Sr5In3 (I4/mcm): theory against experiment

Volume. Calculations give 39.76 Å³/atom with r2SCAN, 40.04 Å³/atom with PBE, 38.86 Å³/atom with revTPSS and 39.04 Å³/atom with r2SCAN+rVV10. In the lab it is 39.25 Å³/atom (diffraction).